First-principles data

| formula | symmetry | system | experimental value | method | remark | result |
|---|---|---|---|---|---|---|
| hexagonal ScNb3 | P63/mmc, no. 194 | - | - | BEEF-vdW | - | electronic DOS in a window of about ±0.2 eV centered on the Fermi energy 1.344 states/eV per atom |
| CaAg2SiSe3S | P1 | - | - | DFT-r2SCAN | - | V/N 23.8 A^3/atom |
| layered lithium niobite | - | - | volume 9.66 Å³/atom (diffraction) | LDA+U | - | V/N 9.1 A^3/atom |
| tetragonal RbCsMgBrCl3 | I4mm, no. 107 | (001) plane strained biaxially by +2% | - | DFT-PBEsol | without LO-TO splitting | top zone-centre optical mode 280 cm-1 |
| tetragonal Ta3V2 | I4/mmm, no. 139 | - | - | PET-OMat-S (machine-learned potential) | without LO-TO splitting | top zone-centre optical mode 210 cm-1 |
| orthorhombic CuRh3Al4 | Pmmm, no. 47 | - | - | DFT-r2SCAN | - | theoretical density 7.561 g/cm³; mean distance to the closest neighbouring atom 2.574 Å; lattice parameter a 2.952 Å; lattice constant b 4.217 Å; unit cell dimension c 8.473 Å; average of the 8 shortest interatomic distances from the Cu site 2.575 Å |
| cubic TaMnIrAl | F-43m, no. 216 | - | - | DFT-PBEsol | - | longitudinal wave speed cL in a polycrystal 5.608 km/s; transverse sound velocity vt of the polycrystalline aggregate 3.094 km/s; elastic-constant Debye temperature TD 427.3 K |
| tetragonal ScHfZnCd | P4mm, no. 99 | - | - | PET-OMat-S (machine-learned potential) | - | lowest zone-center optical phonon frequency (negative if imaginary) 100.8 cm-1 |
| tetragonal CoNiTe2O2 | P4mm, no. 99 | - | - | OFR2 | doubtful: the cell and its end members may not have kept one structure | mixing energy relative to NiTeO and CoTeO in the P4/nmm structure -39.02 meV per atom |
| hexagonal ZnZr6Sn | P-6m2, no. 187 | - | - | DFT-PBEsol | doubtful | intrinsic resistivity at 300 K 77.0 uOhm cm |
| tetragonal TaVSi2Sb2 | P4mm, no. 99 | - | - | DFT-r2SCAN | - | electronic DOS in a window of about ±0.4 eV centered on the Fermi energy 0.234 states/eV per atom |
| orthorhombic Ti3VRh2Pt2 | Fmmm, no. 69 | - | - | MACE-MPA-0 (machine-learned potential) | not the ground state | enthalpy of formation -0.73 eV atom⁻¹ |
| antiperovskite Co3InN | - | - | - | DFT-r2SCAN | - | total magnetic moment per atom 0.66 Bohr magnetons per atom |
| tetragonal Nb2SiGeSe2 | P-4m2, no. 115 | - | - | optPBE-vdW | - | computed VBM–CBM gap 0.00 eV |
| monoclinic BaSrMo2O8 | Pm, no. 6 | (100) plane strained biaxially by -1.6% | - | PET-OMAD-S (machine-learned potential) | - | strain energy 1.008 meV per atom; mean in-plane stress σ∥ (positive = tensile) -0.567 GPa |
| TiCo5 | P-62m | - | - | PET-OMat-S (machine-learned potential) | - | enthalpy of formation -0.12 eV atom⁻¹ |
| NiCuAs2 | P-3m1 | - | - | PET-OMat-S (machine-learned potential) | - | C44 31.11 GPa; Poisson's ratio (Hill) 0.355; longitudinal wave speed cL in a polycrystal 4.628 km/s; transverse sound velocity vt of the polycrystalline aggregate 2.191 km/s; elastic-constant Debye temperature TD 295.1 K |
| tetragonal Mn2GaGe | I4mm, no. 107 | - | - | DFT-PBEsol | - | V/N 13.1 A^3/atom |
| orthorhombic Mo2PtCo | Pmm2, no. 25 | - | - | DFT-HSE06 | - | transverse sound velocity vt of the polycrystalline aggregate 3.442 km/s; elastic-constant Debye temperature TD 475.9 K |
| rhombohedral Al2CO (aluminum monoxycarbide) | R-3m, no. 166 | (11-20) plane strained biaxially by +3% | - | MACE-MPA-0 (machine-learned potential) | without LO-TO splitting | top zone-centre optical mode 623 cm-1 |
| tetragonal CaNiSn2Ge | I4mm, no. 107 | - | - | DFT-r2SCAN | - | computed VBM–CBM gap 0.00 eV |
| monoclinic Mg3Zn2S3Se2 | Cm, no. 8 | - | - | MACE-MPA-0 (machine-learned potential) | - | transverse sound velocity vt of the polycrystalline aggregate 2.593 km/s; elastic-constant Debye temperature TD 302.3 K |
| V6PtIn | Pm-3 | - | - | DFT-PBEsol | - | electronic DOS in a window of about ±0.2 eV centered on the Fermi energy 1.429 states/eV per atom; arithmetic mean of the Voigt and Reuss shear moduli 86.00 GPa; Young's modulus (Voigt–Reuss–Hill average) 225.8 GPa; C11 354.8 GPa; C12 123.7 GPa; C44 70.47 GPa |
| Ti3MoCuNi | I4/mmm | -1% biaxial strain in the (110) plane | - | EAM (force field) | - | lowest zone-center optical phonon frequency (negative if imaginary) 73.44 cm-1 |
| Na2SiSeO6 | R3 | +1.5% biaxial strain in the (11-20) plane | - | DFT-HSE06 | - | computed VBM–CBM gap 4.95 eV |
| tetragonal TiSn2 | I4/mmm, no. 139 | - | - | HISS | - | computed VBM–CBM gap 0.00 eV |
| CoPt2Ni2 | I4mm | - | - | mBEEF | doubtful: it includes the strain energy of another functional's geometry | enthalpy of formation -0.12 eV atom⁻¹ |
| LaNi2Ga | R-3m | - | - | DFT-r2SCAN | - | lattice parameter a 4.170 Å; unit cell dimension c 14.51 Å; theoretical density 7.432 g/cm³; mean distance to the closest neighbouring atom 2.537 Å |
| gamma-nickel(II) orthosilicate | - | (110) plane strained biaxially by +1.6% | unstrained Ni2SiO4 (Fd-3m): volume 9.30 Å³/atom (296 K, diffraction) | DFT-PBEsol | - | V/N 9.4 A^3/atom |
| MgZn3O4 | P-4m2 | +2% biaxial strain in the (001) plane | - | DFT-r2SCAN | - | strain component in the direction normal to (001) -3.156 % |
| hexagonal VZn3 | P63/mmc, no. 194 | - | - | WC | doubtful: it includes the strain energy of another functional's geometry | structural energy difference relative to the Pm-3m form 87.20 meV per atom |
| cubic ScCu2Zn | Fm-3m, no. 225 | - | - | DFT-r2SCAN | - | electronic DOS in a window of about ±0.2 eV centered on the Fermi energy 0.562 states/eV per atom; average Fermi velocity 5.290 10⁵ m/s; direction-averaged ωp 5.650 eV; directionally averaged resistivity–mean free path product 9.136 10⁻¹⁶ Ω m² |